| Formula | Symmetry | Case | Functional | Remark | Maximum zone-center phonon frequency (no LO-TO splitting) [cm⁻¹] | observed |
|---|---|---|---|---|---|---|
| Al3PAs2 | I-4m2 | - | GFN1-xTB (tight binding) | without LO-TO splitting | 401 | - |
| Al2KRbCl8 | Cmmm | - | PBEsol | without LO-TO splitting | 400 | - |
| ZnPbSeTe | P3m1 | on the lattice of PbCdSeTe | PBE | without LO-TO splitting | 167 | - |
| Cs2LiBiBr6 | Fm-3m | +1% uniaxial strain along [111] | PBEsol | without LO-TO splitting | 206 | - |
| SiGe | Pmma | +3% biaxial strain in the (010) plane | AM05 | without LO-TO splitting | 440 | Si0.5Ge0.5 (diamond-type random alloy, Fd-3m): highest zone-centre phonon = 490 cm⁻¹ (film, 300 K, Raman scattering) |
| In3PAs2 | P3m1 | +1% uniaxial strain along [0001] | GFN1-xTB (tight binding) | without LO-TO splitting | 328 | - |
| 3C-AlN | - | - | PBE | without LO-TO splitting | 638 | AlN (F-43m): highest zone-centre phonon = 646 cm⁻¹ (film, infrared spectroscopic ellipsometry) |
| Fe3PtB2 | Fmm2 | - | PET-OMat-S (machine-learned potential) | without LO-TO splitting | 498 | - |